First-principles data

[r2SCAN+rVV10] monoclinic AlB2N3 in C2/m, external pressure of 2 GPa: maximum first-shell bond length around boron = 1.513 Å, volume change = -4.555 %
[PET-MAD-S 1.6 (machine-learned potential)] trigonal MoPtSe3Te in P3m1 (remark: doubtful: it includes the strain energy of another functional's geometry): heat of formation = -0.3 eV per atom
[PBEsol] rhombohedral HfO6PbZn2 in R3: ρ = 8.591 g/cm³, mean nearest-neighbour (NN) spacing = 2.021 Å, cell length a = 5.347 Å, c lattice constant = 14.34 Å, mean distance d_avg of the 6 nearest atoms from the Pb site = 2.177 Å
[LDA] ScInAlN3 in P3m1, -2.25% biaxial strain in the (10-10) plane, other dimensions held: theoretical lowest direct band-gap energy E_dir = 2.089 eV
[PBEsol] orthorhombic tridymite (silicon(IV) oxide) in C2221, biaxial ε∥ = +2%, (001) plane: theoretical VBM–CBM gap = 5.5 eV [measured: unstrained SiO2 (quartz, P3121): band gap = 9.0 eV (approximate)]
[LDA] trigonal C6Si5Sn in P3m1, +1.5% axial strain in the [11-20] direction: hole effective mass mh* harmonically averaged over directions = 0.616 m0, total energy per atom referenced to zero strain = 3.190 meV atom⁻¹, uniaxial stress σ (positive in tension) = 6.045 GPa
[rVV10] trigonal titanium(IV) carbide in P3m1: theoretical VBM–CBM gap = 0.0 eV
[LDA] Sc2InAl3N6 in Amm2: theoretical VBM–CBM gap = 0.5 eV
[PBEsol] trigonal Hg3S2Se2Zn in P3m1: heat of formation = -0.3 eV per atom
[GW (G0W0@PBE)] trigonal ordered Sc0.5Al0.5N in P3m1: theoretical VBM–CBM gap = 4.1 eV
[PET-OMat-S+D3(BJ) (machine-learned potential)] hexagonal ordered In0.5Ga0.5Se in P63mc: lowest ω_opt(Γ) (< 0 if imaginary) = 18.19 1/cm
[SevenNet-0+D3(BJ) (machine-learned potential)] tetragonal BiGa4Sb3 in P-4m2: elastic tensor component C44 = 17.88 GPa, VRH Poisson's ratio = 0.354, longitudinal wave speed cL in a polycrystal = 3.339 km s⁻¹, transverse acoustic velocity vT in polycrystalline form = 1.587 km s⁻¹, θD from elastic constants = 172.0 K
[PBE] GaSc2H9 in P-3m1: heat of formation = 0.0 eV per atom
[r2SCAN] tetragonal manganese selenogallate in I-42m: highest spin magnetic moment among all atomic sites = 4.250 μB [measured: MnGa2Se4 (I-4): ordered moment = 4.8 μB (for Mn, neutron powder diffraction at 4.2 and 3 K)]
[SevenNet-l3i5 (machine-learned potential)] tetragonal CrN2Zr in P4/mmm: elastic tensor component C44 = 59.71 GPa, VRH Poisson's ratio = 0.331, longitudinal wave speed cL in a polycrystal = 7.265 km s⁻¹, transverse acoustic velocity vT in polycrystalline form = 3.654 km s⁻¹, θD from elastic constants = 549.5 K
[PBEsol] orthorhombic O9Pb3Ti2Zr in Pmm2, +1.5% axial strain in the [100] direction: maximum first-shell bond length around lead = 2.911 Å, average strain perpendicular to the loading direction = -0.640 %
[r2SCANh] ZrTi3O8 in C2/m, at 3 GPa: theoretical VBM–CBM gap = 3.2 eV
[optB88-vdW] Ca2H2ClBr in P4mm: lowest ω_opt(Γ) (< 0 if imaginary) = 109.9 1/cm
[r2SCAN] cubic BiMg3 in Pm-3m: electronic DOS in a window of about ±0.2 eV centered on the Fermi energy = 0.348 states/eV per atom, mean carrier speed at the Fermi energy = 10.85 10⁵ m/s
[PBE] trigonal magnesium germanium nitride in P3m1 (remark: doubtful): minimum first-shell coordination distance d_min of Ge = 1.786 Å, maximum first-shell bond length around germanium = 1.786 Å
[r2SCAN] CoAl2O4 in Fd-3m, -3.6% uniaxial strain along [110]: highest spin magnetic moment among all atomic sites = 2.516 μB [measured: unstrained CoAl2O4 (spinel, Fd-3m): ordered moment = 1.9 μB (for Co, 3 K, neutron powder diffraction)]
[PET-OMat-S+D3(BJ) (machine-learned potential)] rhombohedral Al6As6GaSb in R3m: G_Hill = 37.49 GPa, Hill-averaged Young's modulus = 94.90 GPa, elastic tensor component C11 = 122.8 GPa, elastic tensor component C12 = 41.31 GPa, elastic tensor component C13 = 35.82 GPa, elastic tensor component C33 = 136.5 GPa
[PET-MAD-S 1.6 (machine-learned potential)] monoclinic Al2LuO6Sc in P21/c, external pressure of 6 GPa: average volume per atom = 11 Å³/atom
[MEAM (force field)] Mn2Fe3Ni5 in P2/m, +1.5% biaxial strain in the (001) plane (remark: doubtful: it relaxed to a cell whose proportions differ from the given one's by over 8%): total energy per atom referenced to zero strain = 4.324 meV atom⁻¹, average in-plane stress (tensile positive) = 3.905 GPa
[PET-OMat-S (machine-learned potential)] hexagonal CdClHO in P63mc: average volume per atom = 16 Å³/atom [measured: volume = 14.87 Å³/atom (diffraction)]
[PBE0] orthorhombic AlAs3GaIn in Pmm2, uniaxial [001] strain of +1.5%, laterally clamped: theoretical VBM–CBM gap = 1.9 eV
[PET-OMat-S (machine-learned potential)] YAl2 in Fd-3m: incompressibility = 75 GPa [measured: bulk modulus = 80 GPa]
[BLYP] TiSiO4 in F-43m, at 4 GPa: average electron effective mass = 3.57 m0
[MACE-MPA-0 (machine-learned potential)] trigonal AlCu2InS4 in P-3m1: G_Hill = 15.17 GPa, Hill-averaged Young's modulus = 42.10 GPa, elastic tensor component C11 = 77.00 GPa, elastic tensor component C12 = 37.55 GPa, elastic tensor component C13 = 42.38 GPa, elastic tensor component C33 = 223.9 GPa
[PBE+D3(BJ)] 4H-SiC in P63mc, started as P63mc (form 1): lowest ω_opt(Γ) (< 0 if imaginary) = 190.5 1/cm, orientationally averaged electronic relative permittivity εr,∞ = 7.068 [measured: electronic permittivity = 6.78 (4H, along c)]
[rSCAN] monoclinic Ge2SeSn2Te3 in Pm, -2.25% axial strain in the [100] direction: theoretical lowest direct band-gap energy E_dir = 0.459 eV
[PBEsol] GaAlN2 in P3m1, -0.75% uniaxial strain along [0001]: theoretical lowest direct band-gap energy E_dir = 2.782 eV